Computed values

Measurements on Si3N4 (P63/m) find a formation enthalpy of -828 kJ/mol (powder, 298.15 K, fluorine combustion calorimetry). β-Si3N4 was studied in PBEsol, where its ΔH_f equals -1.17 eV per atom.
Within PBE+D3(BJ), InGaPSb (P3m1) (+1.2% biaxial strain in the (0001) plane) is found to have an atomic volume of 27.6 Å^3/atom.
TiMn2Pd3 (P31m, #157) was studied in PBE, where its ΔH_f equals -0.31 eV per atom.
Ta3Nb3As2P4 (Cm, #8) (-3% biaxial strain in the (001) plane) was studied in PET-OMAD-S (machine-learned potential), where its energy relative to the unstrained structure equals 25.30 meV atom⁻¹ and its avg. in-plane stress (+ = tension) equals -8.908 GPa.
As measured, CaF2 (Fm-3m) has a formation enthalpy of -1219.6 kJ/mol. Within PBE, CaF2 (Pmc21, #26) is found to have a ΔH_f of -3.72 eV per atom.
Zn6WTeN8 (Pm, #6) (-2.4% uniaxial strain along [001]) was studied in PBE, where its energy relative to the unstrained structure equals 4.036 meV atom⁻¹ and its uniaxial stress (+ tensile, − compressive) equals -4.126 GPa.
Within SCAN, IrPt3Si4 (Pm, #6) (-2.4% biaxial strain in the (010) plane) is found to have a N(E) within ~0.2 eV of E_F of 0.198 states/eV per atom.
Within r2SCAN, TiV2NbO8 (Pm, #6) is found to have a N(E) within ~0.4 eV of E_F of 0.238 states/eV per atom, a spin polarization ratio near the Fermi energy of 75.38 % and a max. atomic spin moment m_s of 1.431 Bohr magnetons.
Within PBE, Mn3Co6Ga2Sn (P-3m1, #164) (remark: doubtful) is found to have a N(E) within ~0.4 eV of E_F of 0.726 states/eV per atom and a max. atomic spin moment m_s of 2.898 Bohr magnetons.
Within WC, SnSi5C3Ge3 (P3m1, #156) (-1% uniaxial strain along [0001]) is found to have a N(E) within ~0.4 eV of E_F of 0.121 states/eV per atom.
RuCoAl2 (P4/mmm) was studied in SevenNet-l3i5 (machine-learned potential), where its atomic volume equals 12.7 Å^3/atom.
ZrTaSi4 (F222) (+3% uniaxial strain along [001]) was studied in rSCAN, where its N(E) within ~0.2 eV of E_F equals 0.240 states/eV per atom.